{"formula": "ZnTe", "sg": "P6422", "case": "at 4 GPa", "xc": "hybrid DFT (HSE06)", "volume [Å³ per atom]": 24, "expt.": "ZnTe (F-43m) at ambient pressure: volume = 28.08 Å³/atom (diffraction)"}
{"formula": "Rh8Cu", "sg": "I4/mmm", "xc": "PET-OMat-S (machine-learned potential)", "volume [Å³ per atom]": 14}
{"formula": "Ba3Sn2O7", "sg": "Cmmm", "xc": "rigid-ion Morse (force field)", "volume [Å³ per atom]": 15}
{"formula": "Sc3YN2", "sg": "P63/mmc", "case": "at 4 GPa", "xc": "DFT-PBEsol", "volume [Å³ per atom]": 16}
{"formula": "Co2Nb3Ge4", "sg": "C2/m", "xc": "PET-OMat-S (machine-learned potential)", "volume [Å³ per atom]": 15}
{"formula": "Ta3NbO6", "sg": "P-1", "xc": "DFT-PBEsol", "volume [Å³ per atom]": 13}
{"formula": "MnSn6", "sg": "Cmcm", "case": "at 1 gigapascals", "xc": "DFT (r2SCAN)", "volume [Å³ per atom]": 25}
{"formula": "La2Y3PdPt", "sg": "P-1", "case": "under biaxial strain of +0.75% in the (001) plane", "xc": "PET-OMat-S (machine-learned potential)", "volume [Å³ per atom]": 29}
{"formula": "In5GaN2As4", "sg": "Cm", "xc": "DFT-PBEsol", "volume [Å³ per atom]": 22}
{"formula": "SiF4", "sg": "C2/c", "xc": "r²SCAN+D3(BJ)", "volume [Å³ per atom]": 14, "expt.": "SiF4 (I-43m): volume = 15.83 Å³/atom (diffraction)"}
{"formula": "indium pyrosilicate", "sg": "Fd-3m", "case": "at 15 gigapascals", "xc": "DFT (r2SCAN)", "volume [Å³ per atom]": 9, "expt.": "In2Si2O7 (C2/m) at ambient pressure: volume = 11.89 Å³/atom (300 K, diffraction)"}
{"formula": "LaMn2SiN", "sg": "Cmcm", "case": "-0.75% uniaxial strain along [100]", "xc": "PET-OMat-S (machine-learned potential)", "volume [Å³ per atom]": 15}